{"formula": "Cs3Ag3Bi2", "sg": "R-3m", "xc": "HSE06 hybrid DFT", "theoretical band gap Eg [eV]": 1.59}
{"formula": "kesterite Cu2ZnSiSe4", "xc": "r2SCAN+rVV10", "theoretical band gap Eg [eV]": 1.15, "measured": "Cu2ZnSiSe4 (Pmn21): band gap = 2.35 eV (roughly, a direct gap, at room temperature, by electrolyte electroreflectance, on a single crystal)"}
{"formula": "LiCaSb", "sg": "Pnma", "xc": "HSE06 hybrid DFT", "theoretical band gap Eg [eV]": 1.21}
{"formula": "Na3Mn2FeSb3 (sodium manganese iron antimonide)", "sg": "Cmme", "xc": "r2SCAN meta-GGA", "theoretical band gap Eg [eV]": 0.51}
{"formula": "SrVN2", "sg": "P4/nmm", "case": "no spin", "xc": "r2SCAN meta-GGA", "theoretical band gap Eg [eV]": 0.00}
{"formula": "FrAcSeBr2", "sg": "Pnma", "xc": "HSE06 hybrid DFT", "theoretical band gap Eg [eV]": 3.68}
{"formula": "KLiTe (potassium lithium telluride)", "sg": "F-43m", "xc": "HSE06 hybrid DFT", "theoretical band gap Eg [eV]": 3.44}
{"formula": "antifluorite K2PtCl6", "xc": "HSE06 hybrid DFT", "theoretical band gap Eg [eV]": 3.06}
{"formula": "RaCdBr4", "sg": "I41/a", "xc": "HSE06 hybrid DFT", "theoretical band gap Eg [eV]": 4.36}
{"formula": "Ag3Co(CN)6", "sg": "C2/m", "xc": "r2SCAN meta-GGA", "theoretical band gap Eg [eV]": 3.10}
{"formula": "LiIr2Al", "sg": "Fm-3m", "xc": "r2SCAN meta-GGA", "theoretical band gap Eg [eV]": 0.00}
{"formula": "AgSn2As2 (silver tin arsenide)", "sg": "R-3m", "xc": "r2SCAN meta-GGA", "theoretical band gap Eg [eV]": 0.00}
{"formula": "NaMg2InTe4 (sodium magnesium indium telluride)", "sg": "I-42m", "xc": "DD-r2SCANH with spin-orbit coupling", "theoretical band gap Eg [eV]": 3.04}
{"formula": "AgTa2F12", "sg": "P-1", "xc": "r2SCAN+rVV10", "theoretical band gap Eg [eV]": 1.27}
{"formula": "LiFeSiO4", "sg": "Pc", "xc": "DFT (PBE)", "theoretical band gap Eg [eV]": 1.62}
{"formula": "Rb2PdH6 (rubidium palladium hydride)", "sg": "Fm-3m", "xc": "HSE06 hybrid DFT", "theoretical band gap Eg [eV]": 4.46}
{"formula": "Rb2NiP2", "sg": "I4/m", "xc": "HSE06 hybrid DFT", "theoretical band gap Eg [eV]": 0.75}
{"formula": "MgZr(PO4)2·4H2O", "sg": "P-1", "xc": "DD-r2SCANH with spin-orbit coupling", "theoretical band gap Eg [eV]": 8.85}
{"formula": "K2NiF5 (potassium nickel fluoride)", "sg": "Cmc21", "xc": "r2SCAN+U", "theoretical band gap Eg [eV]": 1.10}
{"formula": "CsCuTe4 (cesium copper telluride)", "sg": "P21/c", "xc": "HSE06 hybrid DFT", "theoretical band gap Eg [eV]": 1.00}
{"formula": "Cs3YF6 (cesium yttrium fluoride)", "sg": "I4/mmm", "xc": "HSE06 hybrid DFT", "theoretical band gap Eg [eV]": 7.31}
{"formula": "Ni3SnSi2 (nickel tin silicide)", "sg": "Cmc21", "xc": "DFT (PBE)", "theoretical band gap Eg [eV]": 0.00}
{"formula": "intermetallic RbInGa2", "sg": "Imm2", "xc": "r2SCAN meta-GGA", "theoretical band gap Eg [eV]": 0.37}
{"formula": "chalcopyrite TlCuS2", "xc": "r2SCAN+rVV10", "theoretical band gap Eg [eV]": 0.00}